compound & space group & case & method & result & observed \\
\hline
Sr2HfPtO6 & Fm-3m & at 5 GPa & r²SCAN & calculated minimum vertical band gap 2.381 eV & - \\
M'-yttrium orthotantalate & P2/c & +1.2% shear strain between [010] and [001] & DD-r2SCANH & calculated minimum vertical band gap 7.049 eV & unstrained YTaO4 (C2/c): band gap 5.0 eV (transmittance) \\
Cd5OTe4 & I-4m2 & at 1 GPa & HSE06 & calculated minimum vertical band gap 1.321 eV & - \\
CaMgTi4O10 & Amm2 & +0.5% uniaxial strain along [001] & r²SCAN & calculated minimum vertical band gap 3.240 eV & - \\
C$_{18}$H$_{14}$O$_{2}$Se$_{2}$ & P-1 & at 2 GPa & GLLB-SC & calculated minimum vertical band gap 1.215 eV & - \\
RbPbP & P6$_{3}$mc & on the lattice of RbPbAs & PBEsol & calculated minimum vertical band gap 0.782 eV & - \\
COS (carbonyl sulphide) & R3m & at 1.5 GPa & HSE06+D3 & calculated minimum vertical band gap 6.102 eV; hole eff. mass (directional harmonic avg.) 3.142 m0 & - \\
Mg$_{2}$PbZnTe$_{4}$ & Pm & - & evGW0@r2SCAN & calculated minimum vertical band gap 2.279 eV; median optical transition energy 5.147 eV & - \\